Computed values

When rhombohedral LaAlO3 (space group R-3c) is calculated with r2SCAN, the computed min. direct gap is 4.459 eV. In the lab, it shows a band gap of 5.6 eV (perovskite).
When InAl2PAs2 (space group Imm2) (at 1 GPa) is calculated with HSE06, the computed min. direct gap is 2.448 eV.
We ran HSE06 on AsBr2SbSr4 (space group P2/m) and found that its computed min. direct gap is 1.665 eV and its directional harmonic mean hole mass ⟨1/mh*⟩⁻¹ is 0.571 m₀.
When ordered Sc0.25Ga0.5Al0.25N (space group Amm2) (uniaxial strain ∥ [100]: +1.5%, transverse dimensions constant) is calculated with evGW0@r2SCAN, the computed min. direct gap is 4.119 eV.
We ran DD-r2SCANH on vacancy-ordered double perovskite Cl6Cs2Sn (space group Fm-3m) and found that its computed min. direct gap is 5.830 eV. In the lab, it shows an optical gap of 4.89 eV (powder, diffuse reflectance).
We ran PBEsol on AuNSr2 (space group R-3m) and found that its computed min. direct gap is 0.519 eV.
We ran MS-B86bl on CsNO3 (space group R32) and found that its computed min. direct gap is 3.646 eV.
We ran EV93 on Al3AsSb2 (space group P3m1) and found that its computed min. direct gap is 0.768 eV.
When Li2N2Ti (space group P-3m1) is calculated with QSGW, the computed min. direct gap is 3.010 eV.
When SeZn (space group R3m) (biaxially strained by +1% in the (0001) plane) is calculated with HSE06, the computed min. direct gap is 2.276 eV, the energy relative to the unstrained structure is 1.832 meV atom⁻¹ and the average in-plane stress (tensile positive) is 1.248 GPa. As measured, unstrained SeZn (zincblende, F-43m) has a band gap of 2.67 eV.
We ran HSE06 on ordered Mg0.2Hg0.4Zn0.4Te (space group R3m) and found that its computed min. direct gap is 1.049 eV.
When IrSbTe (space group Pca21) is calculated with PBEsol, the computed min. direct gap is 0.785 eV.
When ordered Si0.25Ge0.75 (space group R3m) (biaxially strained by +1.5% in the (0001) plane) is calculated with PBEsol (remark: doubtful: the gap is so narrow that the bands may be crossed or inverted), the computed min. direct gap is 0.069 eV.
We ran sX-LDA on BN (space group F-43m) (+1.5% [110]/[001] shear strain) and found that its computed min. direct gap is 10.33 eV. As measured, BN (hexagonal (layered), P63/mmc) has a smallest direct gap of 6.42 eV (film, 300 K, photocurrent excitation spectroscopy).
We ran HSE06 on AlAsGa2P2 (space group I-4m2) (pressure: 4 GPa) and found that its computed min. direct gap is 2.347 eV.
We ran r2SCAN on AsGa2InP2 (space group I-4m2) (pressure: 3 GPa) and found that its computed min. direct gap is 1.366 eV.
We ran MVS on α-AgAlO2 (under biaxial strain of +1% in the (0001) plane, other dimensions fixed) and found that its computed min. direct gap is 3.540 eV.
We ran HSE06 on La2Mn2O3Te2 (space group I4/mmm) and found that its computed min. direct gap is 2.531 eV and its max. atomic spin moment ms is 4.229 μB.
We ran optB88-vdW on O3SZn4 (space group I-42m) and found that its computed min. direct gap is 0.782 eV.
We ran r2SCAN on Br2INa (space group P63/mmc) and found that its computed min. direct gap is 1.425 eV.
When CaSnTe2 (space group P4/mmm) is calculated with PBEsol, the computed min. direct gap is 0.209 eV.
When NaCa2AlS4 (space group I-42m) is calculated with vdW-DF3-opt2, the computed min. direct gap is 3.144 eV.
When MgBeZn2O4 (space group I-42m) is calculated with GW (G₀W₀@r2SCAN), the computed min. direct gap is 4.470 eV.
We ran HSE06 on GaO6PSr2 (space group I4/m) (at the lattice parameters of Sr2GaSbO6) and found that its computed min. direct gap is 1.766 eV.
We ran LMBJ on KCuS (space group P63/mmc) and found that its computed min. direct gap is 1.456 eV.
We ran HISS on ordered Sn0.5Ge0.5Se0.5Te0.5 (space group R3m) (biaxially strained by -1.5% in the (0001) plane) and found that its computed min. direct gap is 0.834 eV.
We ran r2SCAN on wurtzite GaN (under biaxial strain of +3% in the (11-20) plane, other dimensions fixed) and found that its computed min. direct gap is 1.795 eV. In experiments on unstrained GaN (P63mc), the band gap is 3.5 eV (bulk).
When zinc-blende InP (space group F-43m) (+3.6% shear strain between [001] and [110]) is calculated with r2SCAN+D3(BJ), the computed min. direct gap is 0.953 eV. In experiments on unstrained InP (F-43m), the band gap is 1.35 eV (300 K).
When AsBr2Ca3Cl (space group P4/mmm) is calculated with MS2, the computed min. direct gap is 2.092 eV.
When LuBiO3 (space group R-3) (at 2 GPa) is calculated with r2SCAN, the computed min. direct gap is 2.958 eV.
When ordered In0.6Ga0.4As (space group R3m) is calculated with B1WC, the computed min. direct gap is 0.361 eV.
When AlHgIS (space group P3m1) is calculated with DD-RSH-CAM, the computed min. direct gap is 2.089 eV.